Simulation summary

1. ordered Cd0.25Zn0.75S (P3m1, #156), neutral V_Zn defect (site 1 of 3), 32-atom simulation cell: PBE theoretical widest gap near the Fermi level 1.592 eV, theoretical gap between filled and empty levels 0.000 eV; vs measured: Cd0.25Zn0.75S (alloy, P63mc): band gap = 3.2 eV (film, optical absorption)
2. L10 CuNi: r2SCAN shear modulus (Hill average) 69.49 GPa, Young's modulus (Hill average) 186.6 GPa, Poisson's ratio (Hill average) 0.343, longitudinal speed of sound in a polycrystal 5.572 km/s, transverse speed of sound in a polycrystal 2.725 km/s, elastic Debye temperature 411.7 K; vs measured: Cu0.5Ni0.5 (alloy, Fm-3m): Young's modulus = 200 GPa (film, homogeneous annealed foil, (111) texture, in-plane, microtensile test)
3. AgSe (F-43m), Cd substituting for Ag, 1 in 16: PBEsol (remark: doubtful: it includes the strain energy of another functional's geometry) substitution energy -1.19 eV
4. ordered In0.5Ga0.5N (I-42d, #122), (110) surface plane, 5.1 Å thick film: PBE ionization energy 5.18 eV